Calculated properties

WRu3O8 (P2/m), +4.5% biaxial strain in (001), no Poisson relaxation | r2SCAN | ⟨d_NN⟩: 1.972 Å | shortest O–neighbor distance in the first coordination shell: 1.922 Å | distance from oxygen to the furthest atom in its first coordination sphere: 2.196 Å
MgLu2Al (Fm-3m) | r2SCAN | lowest ω_opt(Γ) (< 0 if imaginary): 101.7 cm-1
Rb2NiTe2 (Immm), +2% strain applied along the [010] axis | PBE (remark: without LO-TO splitting) | top zone-centre optical mode: 228 cm-1
HfZrSi2O8 (I-4m2), -1% biaxial strain in the (110) plane | PBEsol | lattice parameter along the a axis: 6.596 Å | unit-cell edge length c: 5.914 Å | volumetric mass density: 5.860 g/cm3 | ⟨d_NN⟩: 1.709 Å | shortest O–neighbor distance in the first coordination shell: 1.627 Å | distance from oxygen to the furthest atom in its first coordination sphere: 1.628 Å
ZrSiO4 (P2) | LAK (remark: doubtful: it includes the strain energy of another functional's geometry) | heat of formation: -3.3 eV atom⁻¹ [observed: ZrSiO4 (zircon, I41/amd): formation enthalpy -2033.4 kJ/mol (298 K)]
FeB-type HfSi (Pnma), -1% uniaxial strain along [100] | PBE | lattice parameter along the a axis: 6.829 Å | length of lattice vector b: 3.808 Å | unit-cell edge length c: 5.253 Å | volumetric mass density: 10.04 g/cm3 | ⟨d_NN⟩: 2.592 Å | shortest Hf–neighbor distance in the first coordination shell: 2.708 Å [observed: HfSi (Pnma): a = 6.889, b = 3.772, c = 5.223 Å (diffraction, on the paper's own axes); unstrained HfSi (FeB type, Pnma): density 10.27 g/cm³]
HfSnO4 (P-421m) | r2SCAN | calculated E_gap: 3.4 eV
ordered Zr0.5Ti0.5N (R-3m), -1.6% equibiaxial strain in (0001) | SevenNet-l3i5 (machine-learned potential) | atomic volume: 11 Å3/atom
BaAg2Se2 (P-3m1) | GW (G₀W₀@PBE) | calculated E_gap: 1.2 eV
GdErV2O8 (I-4m2) | PBE | atomic volume: 14 Å3/atom
PtPdTe2S2 (Pm), +0.8% biaxial strain in the (001) plane | r2SCAN+D3(BJ) | atomic volume: 21 Å3/atom
Sb2Ga2P3As (Pm) | r2SCAN | heat of formation: -0.1 eV atom⁻¹
HfZrO4 (P-4m2), +2.4% shear strain between [001] and [110] | PBEsol | static k value: 52 [observed: Hf0.5Zr0.5O2 (alloy): static permittivity 61 (10 nm film, 1 kHz, zero bias, oxygen-deficient (0.1 s ozone dose), mixed orthorhombic/tetragonal, small-signal capacitance)]
Al3AsSb2 (P3m1) | PET-OMAD-S (machine-learned potential) | compression modulus: 55 GPa
ordered In0.5Ga1.5O3 (R3), -1.5% equibiaxial strain in (0001) | CHGNet 0.3.0 (machine-learned potential) | E_strain: 5.267 meV atom⁻¹ | ⟨σ_∥⟩ (tension positive): -5.358 GPa
LaCeH6 (R-3m), -1.2% equibiaxial strain in (11-20) | PBEsol | atomic volume: 10 Å3/atom
ordered W0.5Mo0.5S0.25Se1.75 (P3m1), -1.5% equibiaxial strain in (0001) | PBE+D3(BJ) | atomic volume: 19 Å3/atom
Co2Pt3Si10 (I4/mmm), -1.2% equibiaxial strain in (001) | SevenNet-l3i5 (machine-learned potential) | E_strain: 1.491 meV atom⁻¹ | ⟨σ_∥⟩ (tension positive): -1.371 GPa
ordered InP0.25As0.25Sb0.5 (I-4) | MACE-MPA-0 (machine-learned potential) | heat of formation: -0.2 eV atom⁻¹
In2GaAl2Sb5 (R3m), -0.5% uniaxial strain along [1-100] | r2SCAN+rVV10 (remark: doubtful: the gap is so narrow that the bands may be crossed or inverted) | calculated E_g (direct): 0.057 eV
NaSnP (P63mc), +2% equibiaxial strain in (10-10) | PBE | electron band mass: 0.28 m0
AlSb (F-43m) | PBE0 | calculated E_gap: 2.3 eV [observed: band gap 1.62 eV (zincblende)]
HfSF2 (P4/mmm) | WC | atomic volume: 21 Å3/atom
NbWIr2O8 (Pm) | r2SCAN | D(E) averaged from about 0.4 eV below to about 0.4 eV above E_F: 0.367 states/eV per atom